| compound | space group | case | theory | remark | result | observed |
|---|---|---|---|---|---|---|
| Y2Co2Zn | Immm | (100) surface, 8.1 Å film | HISS | doubtful: it includes the strain energy of another functional's geometry | surface energy 1.4 J/m² | - |
| Pd2F5 (palladium fluoride) | #2 | Cl-for-F substitution (site 2 of 3), 1-in-20 replacement | AM05 | doubtful: it includes the strain energy of another functional's geometry | substitution energy 1.1 eV | - |
| intermetallic CrAl7 | #225 | neutral He interstitial, 32 atoms per supercell | MS1 | doubtful | density of states within about 0.4 eV of the Fermi level 0.386 states/eV per atom; spin polarisation near the Fermi level 0.04 %; net spin moment of the cell 7.927 μB; largest spin moment on one atom 3.240 μB | - |
| intermetallic Au2Sn3 | #167 | Ag-for-Au substitution, 1-in-12 replacement | HSEsol | - | density of states within about 0.4 eV of the Fermi level 0.353 states/eV per atom | - |
| scheelite-type SrMoO4 | I41/a | - | DD-RSH-CAM | - | computed widest gap near the Fermi level 6.833 eV; computed gap between filled and empty levels 6.833 eV | - |
| chalcopyrite AgAlSe2 | I-42d | O substituting for Se, 1 in 16 | HSE06 | - | lattice constant a 6.026 Å; lattice constant c 10.80 Å; mean distance from the doped site to its 4 nearest neighbours 2.553 Å; change in volume per atom -1.203 % | - |
| Zr3Ti2N5 | Immm | (010) surface, 6.7 Å film | r2SCAN | - | mean distance to the nearest neighbour 2.151 Å; distance between the film's outermost nuclei 4.725 Å; shortest distance between two atoms 2.012 Å | - |
| TaTi2C3 (tantalum titanium carbide) | #164 | - | r2SCAN | - | lattice constant a 3.100 Å; lattice constant c 7.560 Å; density 8.253 g/cm³; mean distance to the nearest neighbour 2.183 Å; shortest distance between two atoms 2.169 Å | - |
| CaSiO3-walstromite | - | - | HSE06 | - | energy of formation -3.1 eV per atom | formation enthalpy = -378.6 kcal/mol, or -3.284 eV/atom (β (wollastonite), 298 K) |
| InGa5Sb6 | P-4m2 | Al substituting for Ga (site 3 of 3), 1 in 10 | MS0 | - | computed gap between filled and empty levels 0.097 eV | - |
| TiMo2Se2Te4 | P3m1 | - | r2SCAN+rVV10 | - | lattice constant a 3.523 Å; lattice constant c 21.15 Å | - |
| intermetallic Sc3Ir2In3 | #189 | (10-10) surface, slab thickness = 19.2 Å | r2SCAN | - | surface energy 1.6 J/m² | - |
| MnSe | R-3m | Sb substituting for Se (site 1 of 2), 1 in 12 | HSE06 | not the ground state | net spin moment of the cell 57.76 μB; largest spin moment on one atom 4.555 μB | - |
| PdNiF6 | R-3 | (11-20) surface, 4.9 Å film | HSE06 | - | computed band gap 3.6 eV | - |
| YCoSi | P4/nmm | Hf substituting for Y, 1 in 8 | PBEsol | - | substitution energy 0.3 eV | - |
| Ta3Nb4CN6 | P3m1 | As substituting for N (site 1 of 6), 16.7% As | GAM | - | density of states within about 0.4 eV of the Fermi level 0.312 states/eV per atom | - |
| CrB-type AlHf | - | (110) surface, slab thickness = 6.2 Å | vdW-DF-cx | - | work function 3.6 eV | - |
| Hf2SnS6 (hafnium tin sulfide) | - | neutral vacancy on the Hf sublattice in a sheet, 36 atoms per supercell | HSE06 | - | ionization potential 7.1 eV | - |
| 4Hb-TaS2 | - | freestanding sheet, 3-layer slab | HISS+SOC | - | work function 5.2 eV | TaS2 (P-3m1): work function = 5.2 eV |
| intermetallic CrAu8Ag2 | #2 | - | HSE06 | not the ground state; doubtful: it includes the strain energy of another functional's geometry | energy of formation -0.1 eV per atom | - |
| Al3As2Sb | #31 | - | TASK | - | mean electron mass 0.32 electron masses | - |
| double perovskite OsFeCa2O6 | - | neutral F interstitial, 40 atoms per supercell | r2SCAN | doubtful | largest shift of a host atom 1.076 Å | - |
| InGaAl4Sb6 (indium gallium aluminum antimonide) | #1 | neutral vacancy on the Sb sublattice (site 5 of 6), 24 atoms per supercell | LDA | doubtful | net spin moment of the cell 0.000 μB; largest spin moment on one atom 0.000 μB | - |
| intermetallic Cr2Co | #139 | (001) surface, slab thickness = 11.1 Å | r2SCAN | - | work function 5.1 eV | - |
| Ba2SrV2O8 | R-3m | - | HSE06 | - | volume 15 Å³ per atom | - |
| Pt5TlAs (platinum thallium arsenide) | #123 | neutral Pt-on-As antisite, 28 atoms per supercell | r2SCAN | - | mean outward shift of the defect site's first shell of neighbours 0.088 Å; largest shift of a host atom 0.099 Å | - |
| MgLaNiAl | Cmc21 | - | r2SCAN+rVV10 | - | density of states within about 0.2 eV of the Fermi level 0.368 states/eV per atom | - |
| intermetallic Hf2CoNi6 | #12 | - | HISS | - | computed band gap 0.0 eV | - |
| intermetallic Au4Ag3In2 | #12 | (100) surface, slab thickness = 8.8 Å | HSEsol | doubtful: it includes the strain energy of another functional's geometry | surface energy 1.0 J/m² | - |
| SrSnF6 (strontium tin fluoride) | #225 | (001) surface, slab thickness = 4.4 Å | HISS+SOC | - | electron affinity 2.4 eV | - |
| TaNbN2 (tantalum niobium nitride) | #164 | neutral vacancy on the Ta sublattice, 36-atom supercell, elemental reference states | PBEsol | - | defect formation energy 3.0 eV | - |
| intermetallic Ba2Au | #141 | - | SG4 | - | density of states within about 0.4 eV of the Fermi level 0.878 states/eV per atom | - |